Computed values

- Pd₃CuIn (space group C2/c): r²SCAN V/N 15 Å^3/atom
- sphalerite ZnSe: BLYP V/N 25 Å^3/atom [experiment: volume = 22.55 Å³/atom (diffraction)]
- Ag₂AsPSe₂ (space group Pmn2₁), SL with (m, n) = (2, 2): r²SCAN V/N 24 Å^3/atom
- HfTiZr₂Ta₄Ge₄ (space group P4mm), SL with (m, n) = (1, 1): GGA-PBEsol V/N 18 Å^3/atom
- La₂AgAuO₄ (space group P-1), SL with (m, n) = (1, 1): SG4 V/N 18 Å^3/atom
- CaPd₂SiP (space group I4mm): SevenNet-l3i5 (machine-learned potential) V/N 17 Å^3/atom
- BiInO₃ (space group P6₃/mmc): r²SCAN V/N 15 Å^3/atom [experiment: BiInO3 (Pna21): volume = 13.99 Å³/atom (diffraction)]
- RuN2 (space group Pnnm): GGA-PBEsol V/N 9 Å^3/atom